Calculated properties

Mo2NbW3 (Imma), (010)-oriented surface, 9.5 Å thick film by optB88-vdW => work function 4.42 eV
Al (I4/mmm), (110)-oriented surface, 4.0 Å thick film by r2SCAN => work function 4.52 eV; vs measured: Al (fcc, Fm-3m): work function = 4.3 eV ((110) face, ultraviolet photoemission)
Au2CaSi2 (I4/mmm), (100)-oriented surface, 6.5 Å thick film by PBEsol => work function 4.23 eV
ordered TaNiGe0.5Si0.5 (Pmc2_1), (110)-oriented surface, 9.8 Å thick film by rev-vdW-DF2 => work function 5.19 eV
AgInSr3, thin (001)-oriented layer, film thickness ca. 11 Å, Miller indices {110} in the underlying tetragonal lattice, Sn substitution at the outermost In positions by HSE06 => work function 3.00 eV
orthorhombic FeLuO3 (Pnma), (100)-oriented surface, 11.0 Å thick film by optPBE-vdW (remark: doubtful) => work function 4.84 eV; vs measured: FeLuO3 (hexagonal, P63cm): work function = 4.6 eV (film, (001) face, UPS)
CeSi2 (I4_1/amd), (110)-oriented surface, 10.0 Å thick film by r²SCAN+SOC => work function 3.65 eV
BaInSnZn2 (P4/nmm), (100)-oriented surface, 4.6 Å thick film by r2SCAN => work function 3.47 eV
Ag2Al3 (R-3m), (10-11)-oriented surface, 7.6 Å thick film by PBEsol => work function 4.34 eV
Ge6HfNi6 (P6/mmm), (10-11)-oriented surface, 3.8 Å thick film by HSE06 => work function 4.71 eV
Ca4Mg (I4/m), (100)-oriented surface, 9.6 Å thick film by LDA => work function 2.80 eV
Al2CaZn2 (P4/nmm), (110)-oriented surface, 6.2 Å thick film by PBEsol => work function 3.83 eV